DFT results

When MoPt2Cd (space group P4/mmm) is calculated with r²SCAN, the cell volume per atom is 16.1 Å³ per atom.
We ran GFN1-xTB (tight binding) on Ti2Pt3S3Se7 (space group P3m1) (on the lattice of Zr2Pt3S3Se7) (remark: doubtful: the gap is so narrow that the bands may be crossed or inverted) and found that its calculated E_gap is 0.06 eV.
We ran r²SCAN on La2Rh2PdGa3 (space group Amm2) and found that its cell volume per atom is 20.5 Å³ per atom.
When Au2HgSiS3Se (space group Cm) is calculated with evGW0@r2SCAN, the calculated E_gap is 1.09 eV.
We ran r2SCAN+D3(BJ) on ZrPtS4 (space group C2/m) and found that its electron band mass is 0.80 m0.
We ran GGA-PBEsol on TaZn3 (space group I4/mmm) and found that its lowest q = 0 optical phonon frequency ν_opt (minus sign if imaginary) is 88.87 cm⁻¹.
When CsCaSbCl6 (space group P312) is calculated with r²SCAN, the heat of formation is -1.87 eV per atom.
We ran BEEF-vdW on TiPt3Li2 (space group Cmmm) and found that its calculated E_gap is 0.00 eV.
We ran GGA-PBEsol on Ge5MgSe4Te2 (space group Pmm2) and found that its cell volume per atom is 23.0 Å³ per atom.
We ran LDA on Fe3Al2Ge (space group P-3m1) and found that its net magnetic moment μ is 0.13 μB per atom.
When LaFeO3 (space group R-3c) (parallel spin alignment) is calculated with PBEsol+SOC, the net magnetic moment μ is 0.58 μB per atom. In the lab, LaFeO3 (orthorhombic perovskite, Pnma) shows a saturation moment per atom of 0.0088 μB (single crystal, in a saturating field, weak ferromagnetic moment of canted antiferromagnet, bulk).
We ran MS-B86bl on Zr4VO3N2 (space group R-3m) and found that its near-Fermi-level density of states (DOS, window half-width ≈ 0.2 eV) is 0.309 states/eV per atom and its maximum local spin moment is 2.200 μB.
We ran HSE06 on Cd2SnS3 (space group Immm) (remark: doubtful) and found that its calculated E_gap is 0.24 eV.
When Sc2SiS (space group R-3m) is calculated with SevenNet-l3i5 (machine-learned potential), the heat of formation is -1.30 eV per atom.
We ran GGA-PBEsol on In2Si2O7 (space group P21/m) (+0.75% uniaxial strain along [100]) and found that its electron band mass is 0.32 m0.
We ran MACE-MPA-0 (machine-learned potential) on VFeGaC (space group P-3m1) and found that its heat of formation is -0.25 eV per atom.
When InMn2Rh3 (space group P4/mmm) is calculated with MS1 (remark: doubtful: it includes the strain energy of another functional's geometry), the heat of formation is -0.40 eV per atom.
When Cu4Ni2SiGeO10 (space group Cm) is calculated with GGA-PBEsol, the spin polarization ratio near the Fermi energy is -10.83 % and the maximum local spin moment is 1.537 μB.
We ran MACE-MPA-0 (machine-learned potential) on BaAl4Se7 (space group C2/c) and found that its bulk modulus B is 32 GPa.
We ran B3LYP on MgHg2Be2Te5 (space group I-4m2) and found that its calculated direct gap E_g,dir is 2.001 eV.
When Nb3Se2 (space group I4/mmm) is calculated with rev-vdW-DF2, the near-Fermi-level density of states (DOS, window half-width ≈ 0.2 eV) is 0.426 states/eV per atom.
We ran HSE12s on Nb3Ru4In (space group R-3m) (under biaxial strain of -1.5% in the (0001) plane) and found that its calculated E_gap is 0.00 eV.
We ran SCAN on Hf2Mn4Al3 (space group P-3m1) (on the lattice of Ti2Mn4Al3) and found that its net magnetic moment μ is 0.33 μB per atom.
When ZrPt2Se6 (space group C2/m) is calculated with r2SCAN+D3(BJ), the cell volume per atom is 23.3 Å³ per atom.
We ran r²SCAN on Ca2NiAu3Ga4 (space group P-4m2) and found that its cell length a is 4.215 Å, its c is 10.84 Å, its volumetric mass density is 8.700 g/cm^3, its average distance from each atom to its closest neighbor is 2.673 Å, its minimum first-shell distance around Ga is 2.491 Å and its maximum distance from Ga to its first-shell neighbors is 2.618 Å.
When Ni2MnGa (space group I4/mmm) (P = 15 GPa) is calculated with GGA-PBEsol, the cell length a is 3.642 Å, the c is 6.532 Å, the volumetric mass density is 9.278 g/cm^3, the average distance from each atom to its closest neighbor is 2.446 Å, the minimum first-shell distance around Mn is 2.446 Å and the maximum distance from Mn to its first-shell neighbors is 2.575 Å. Measurements on Ni2MnGa (L21, Fm-3m) at ambient pressure find a density of 8.13 g/cm³ (powder, X-ray density from cell 5.825 A, X-ray diffraction). Measurements on Ni2MnGa (non-modulated tetragonal martensite, I4/mmm) at ambient pressure find a = 3.852, c = 6.58 Å.
When BaSnO3 (space group R-3) is calculated with GGA-PBEsol, the cell volume per atom is 16.0 Å³ per atom. Measurements on BaSnO3 (Pm-3m) find a volume of 13.87 Å³/atom (diffraction).
When chalcopyrite CdSnP2 (under biaxial strain of -1% in the (100) plane) is calculated with vdW-DF2, the calculated E_gap is 0.47 eV. Measurements on unstrained CdSnP2 (chalcopyrite, I-42d) find a band gap of 1.15 eV.
We ran TM on ordered ScAs0.5Sb0.5 (space group P6_3/mmc) and found that its cell volume per atom is 22.5 Å³ per atom.
We ran PET-MAD-S 1.6 (machine-learned potential) on ordered Cd0.8Zn0.2S (space group R3m) (under biaxial strain of +2.4% in the (0001) plane) and found that its ΔE vs. the undeformed cell is 8.388 meV atom⁻¹ and its ⟨σ_∥⟩ (tension positive) is 2.265 GPa.
When MnRhCoAl (space group P-43m) is calculated with GGA-PBEsol, the net magnetic moment μ is 1.07 μB per atom.
When CH3SiNO (space group Pnma) (under biaxial strain of -1% in the (001) plane) is calculated with HSE06+D3, the maximum distance from N to its first-shell neighbors is 1.191 Å and the out-of-plane strain normal to (001) is 0.089 %.